Computed values

compound	symmetry	case	lab value	theory	remark	result
rock salt GeC	No. 225	-	-	AM05	doubtful: it includes the strain energy of another functional's geometry	structural energy difference relative to the R3m form 787.9 meV atom⁻¹
ReWTe₄	No. 187	-	-	SCAN	-	density of states within about 0.2 eV of the Fermi energy 0.517 states/eV per atom
SnSSe	R3m	-	-	PBE+D3(BJ)	-	density of states within about 0.2 eV of the Fermi energy 0.322 states/eV per atom; mean Fermi speed 5.571 10⁵ m/s
ordered AlP₀.₈₇₅As₀.₁₂₅	No. 146	-	-	MACE-MPA-0 (machine-learned potential)	-	bulk modulus B 81 GPa
Sn₃Cu₅Ni₄	No. 156	-	-	DFT-LDA	-	calculated bandgap energy 0.00 eV
AgBr	No. 225	constrained to the AgCl lattice	unstrained AgBr (phase not stated): smallest direct gap = 4.44 eV (4.2 K, exciton peak plus binding energy, optical absorption)	GGA-PBEsol	-	calculated minimum direct band gap 3.036 eV
Hf₂Si₂SO₇	No. 8	-	-	DFT-LDA	doubtful: it includes the strain energy of another functional's geometry	enthalpy of formation -3.17 eV/atom
HfSiC2	R3m	+0.5% uniaxial strain along [1-100]	-	r2SCAN meta-GGA	doubtful	harmonic mean of the directional hole effective masses 1.095 mₑ
TaNb3Co8	R3m	-1% biaxial strain in the (0001) plane	-	GGA-PBE	-	density of states within about 0.4 eV of the Fermi energy 1.529 states/eV per atom; degree of spin polarisation around EF -3.58 %; highest spin magnetic moment among all atomic sites 0.180 Bohr magnetons; ΔE vs. the undeformed cell 3.991 meV atom⁻¹; average of the two in-plane principal stresses (tension taken as positive) -4.783 GPa
ordered In₀.₂₅Ga₀.₅Al₀.₂₅Sb	No. 25	-2.4% equibiaxial strain in (001)	-	DFT-LDA	-	ΔE vs. the undeformed cell 9.094 meV atom⁻¹; average of the two in-plane principal stresses (tension taken as positive) -2.108 GPa
ordered Sb₂Se₁.₅Te₁.₅	-	2D form, +1.5% in-plane biaxial strain	-	rSCAN	-	electron affinity 5.06 eV
Al₂InBSb₄	No. 156	-	-	SCAN	-	calculated bandgap energy 0.00 eV
CuGeSTe	No. 160	-	-	PET-OMat-S (machine-learned potential)	without LO-TO splitting	top zone-centre optical mode 220 1/cm
HfAl₂CaO₆	No. 123	-	-	r2SCAN+rVV10	-	CBM effective mass 0.59 mₑ
1T-NbTe2	P-3m1	-	-	rev-vdW-DF2	-	elastic constant C13 18.38 GPa; elastic constant C33 39.34 GPa; elastic constant C44 17.78 GPa; Poisson's ratio (Voigt–Reuss–Hill average) 0.229
C40 TaSi₂	-	-	volume = 14.47 Å³/atom (diffraction)	PET-OMat-S (machine-learned potential)	-	cell volume per atom 14.7 Å3/atom